{"compound": "InGaAsSb", "space_group": "Pm", "system": "under +1.5% shear between [100] and [010]", "method": "DFT-PBE", "average distance from each atom to its closest neighbor [Å]": 2.617, "minimum first-shell distance around In [Å]": 2.658, "d_max from In to its first coordination shell [Å]": 2.827}
{"compound": "VS₂", "system": "sheet, biaxial in-plane strain ε = +1%", "method": "PBEsol+U", "remark": "without LO-TO splitting", "ω_max(Γ) [cm⁻¹]": 448}
{"compound": "Zn₄S₂SeTe", "space_group": "P3m1", "method": "DFT-PBEsol", "mean atomic volume [Å^3/atom]": 22}
{"compound": "ordered Sn₀.₅Si₀.₅O₂", "space_group": "P2₁", "system": "(100) in-plane biaxial strain of +1.6%, no out-of-plane cell relaxation", "method": "DFT (LDA)", "calculated direct gap Eg,dir [eV]": 2.722}
{"compound": "Ba3ZnP2S", "space_group": "P4/mmm", "method": "DFT-PBE", "remark": "without LO-TO splitting", "ω_max(Γ) [cm⁻¹]": 403}
{"compound": "Tl2ClI", "space_group": "P4/mmm", "method": "DFT (r2SCAN)", "electron band mass [m_e]": 0.39}
{"compound": "rutile-type ZrO₂", "system": "(001) in-plane biaxial strain of -2.25%, no out-of-plane cell relaxation", "method": "HSE06@PBE", "calculated direct gap Eg,dir [eV]": 5.728, "experimental value": "unstrained ZrO2 (monoclinic, P21/c): smallest direct gap 5.3 eV (electron energy loss spectroscopy)"}
{"compound": "Ni₂PtPd", "space_group": "C2/m", "system": "under biaxial strain of -1% in the (001) plane", "method": "WC", "calculated E_gap [eV]": 0.0}
{"compound": "ordered Zr₀.₅Ti₀.₅I₄", "space_group": "C2", "system": "under biaxial strain of -1% in the (100) plane", "method": "r²SCAN+D3(BJ)", "mean atomic volume [Å^3/atom]": 39}
{"compound": "RhCo₄Ag", "space_group": "P6̄", "system": "under biaxial strain of +1.5% in the (101̄0) plane", "method": "DFT-PBE", "magnetic moment per atom [μB per atom]": 1.3}
{"compound": "Sn₃WO₈", "space_group": "P2", "method": "CHGNet 0.3.0 (machine-learned potential)", "mean atomic volume [Å^3/atom]": 13}
{"compound": "ordered Zn₀.₂₅Cd₀.₇₅O", "space_group": "P4̄3m", "system": "under biaxial strain of -0.5% in the (111) plane", "method": "PET-OMat-S (machine-learned potential)", "mean atomic volume [Å^3/atom]": 16}